At the PET-OMAD-S (machine-learned potential) level, P substituting for C in SnSi2CGe2 (P3m1) (1 in 4) shows a substitutional energy of -1.26 eV.

At the DFT (PBE) level, a neutral Al antisite on the P site (AlP) (next to 4 Ga) in orthorhombic ordered Ga0.8Al0.2P (Imm2) (30-atom host supercell) shows a mean outward relaxation of the nearest neighbours around the defect of 0.086 angstrom and a maximum atomic displacement in the host lattice of 0.115 angstrom.

At the DFT (PBEsol) level, the (010) face of monoclinic magnesium metavanadate (MgV2O6) (C2/m) (3.5 Å thick film) shows an ionization potential (IP) of 7.42 eV.

At the PBE+D3(BJ) level, a neutral Se antisite on the S site (SeS) (next to 3 Ti) in trigonal TiMoS2Se2 (P3m1) (24-atom simulation cell, with respect to the elemental phases) shows a ΔE_f of 0.55 eV.

According to DFT (r2SCAN), a Zr-on-Ta substitution (ZrTa) in orthorhombic tantalum disilicide (TaSi2) (Fddd) (x_Zr = 12.5%) has a density of states within about 0.4 eV of the Fermi energy of 0.262 states/eV per atom.

According to DFT (r2SCAN), neutral N in an interstitial position (N_i) in tetragonal intermetallic TiTaAl6 (P4/mmm) (32-atom host supercell) has a maximum atomic displacement in the host lattice of 0.099 angstrom.

According to WC, rhombohedral vanadium bismuth antimonide (V3BiSb) (R-3m) (remark: doubtful: it includes the strain energy of another functional's geometry) has a mixing energy relative to V3Sb2 and V3Bi2 in the R-3m structure of 22.51 meV atom⁻¹.

At the DFT (PBEsol) level, trigonal ordered PbS0.5Se0.5(11-20) (P3m1) (10.1 Å thick film) shows a mean nearest-neighbor separation of 2.749 angstrom, a distance between the top and bottom atomic planes of the slab of 7.686 angstrom and a minimum atomic pair distance r_min of 2.643 angstrom.

At the DFT (PBEsol) level, TiO2 (Pnma) shows a computed min. direct gap of 3.277 eV. Measurements on TiO2 (anatase, I41/amd) find a smallest direct gap of 3.5 eV.

At the PW91 level, the (110) surface of chalcopyrite MgSiN2 (I-42d) (9.8 Å film) shows a computed band gap of 2.60 eV. As measured, bulk MgSiN2 (wurtzite-type superstructure, orthorhombic, Pna21) has a band gap of 5.6 eV (powder, X-ray absorption and emission spectroscopy).

According to DFT (PBEsol), trigonal Pb6S5Se(10-10) (P-3m1) (10.9 Å thick film) has a mean nearest-neighbor separation of 2.752 angstrom, a distance between the top and bottom atomic planes of the slab of 9.473 angstrom and a minimum atomic pair distance r_min of 2.646 angstrom.

According to DFT (PBEsol), the (100) face of monoclinic tantalum niobium carbide (Ta2NbC3) (C2/m) (20.0 Å thick film) has a work function of 3.73 eV.

At the DFT (PBE) level, trigonal intermetallic Co2Pd(11-20) (P-3m1) (6.6 Å thick film) shows a work function of 4.53 eV.

According to vdW-DF-cx, Si4Ge3C (P-43m) (remark: doubtful: it includes the strain energy of another functional's geometry) has a mixing energy relative to SiGe and SiC in the F-43m structure of 254.8 meV atom⁻¹.

At the DFT (PBEsol) level, the (010) face of orthorhombic gold sesquioxide (Au2O3) (Fdd2) (9.6 Å thick film) shows an ionization potential (IP) of 6.56 eV.

According to DFT (r2SCAN), a Sb-on-Si substitution (SbSi) (site 1 of 3) in tetragonal ordered Ge0.1Si0.9 (I-4) (1 in every 27 substituted) has an a of 8.677 angstrom, a c lattice constant of 5.494 angstrom, a mean distance between the dopant and its 4 nearest neighbours of 2.575 angstrom and a relative variation of the volume per atom of 1.651 %.

According to HSE06@PBE, the (11-20) face of hexagonal aluminium monoxycarbide (Al2CO) (P-6m2) (8.6 Å thick film) has an EA of 2.44 eV.

According to DFT (PBEsol), the (110) surface of TiCrN2 (P4/mmm) (6.2 Å film) has a mean nearest-neighbor separation of 2.041 angstrom, a distance between the top and bottom atomic planes of the slab of 4.251 angstrom and a minimum atomic pair distance r_min of 1.969 angstrom.

At the DFT (PBEsol) level, the (11-20) face of hexagonal tantalum(IV) carbide (TaC) (P63/mmc) (7.4 Å thick film) shows a density of states within about 0.2 eV of the Fermi energy of 0.553 states/eV per atom.

According to DFT (PBE), a N-on-O substitution (NO) in rhombohedral scandium gallium oxide (ScGaO3) (R3c) (x_N = 16.7%) has a M_tot per cell of 1 Bohr magnetons and a maximum site-projected spin moment of 0.527 Bohr magnetons.

At the DFT-LDA level, a Te-on-As substitution (TeAs) (site 3 of 3) in monoclinic In6PAs5 (P2) (1 in every 10 substituted) (remark: doubtful) shows a substitutional energy of 0.40 eV.

According to HSE06@PBE, orthorhombic Ag2GeS3(100) (Cmc21) (17.5 Å thick film) has an ionization potential (IP) of 6.32 eV.

At the DFT (PBE) level, monoclinic ordered AlP0.25Sb0.5As0.25 (Cm) shows a calculated density of 3.666 g/cm³, a mean nearest-neighbor separation of 2.498 angstrom, an a of 13.85 angstrom, a b lattice parameter of 4.187 angstrom, a c lattice constant of 7.257 angstrom and a β (conventional cell) of 100.1 °.

At the SevenNet-0 (machine-learned potential) level, monoclinic intermetallic Al5Cu2Ni3 (C2/m) shows a speed of sound (shear waves, polycrystal) of 2.615 km s⁻¹ and a Debye temperature from elastic wave velocities of 370.2 K.

At the WC level, the (110) face of tetragonal hafnium titanium nitride (HfTi2N3) (I4/mmm) (8.7 Å thick film) shows a density of states within about 0.2 eV of the Fermi energy of 0.462 states/eV per atom.

At the DFT (PBEsol) level, the (110) surface of CoCu2 (I4/mmm) (5.2 Å film) shows a mean nearest-neighbor separation of 2.424 angstrom, a distance between the top and bottom atomic planes of the slab of 3.497 angstrom and a minimum atomic pair distance r_min of 2.350 angstrom.

At the DFT (r2SCAN) level, triclinic tantalum niobium oxide (Ta5NbO15) (P1) shows a directional harmonic mean hole mass ⟨1/m_h*⟩⁻¹ of 2.223 m₀ and a mixing energy relative to Ta2O5 and Nb2O5 in the Cm structure of 2.062 meV atom⁻¹.

At the PBE+D3(BJ) level, a nanosheet of rhombohedral Zn2NCl (R3m) (thickness 1 layer) shows a heat of formation of -0.25 eV atom⁻¹.

According to DFT-LDA, cubic intermetallic Mg3Bi (Pm-3m) has a density of states within about 0.4 eV of the Fermi energy of 0.386 states/eV per atom.

At the PW91 level, monoclinic Ga2Al4P3Sb3 (Pm) shows a computed band gap of 0.43 eV.

At the PET-OMat-S (machine-learned potential) level, rhombohedral intermetallic Mg2CuAg3 (R-3m) shows a Debye temperature from elastic wave velocities of 236.4 K.

According to DFT (PBE), a nanosheet of MoSTe (remark: doubtful) has an ionization potential (IP) of 4.42 eV.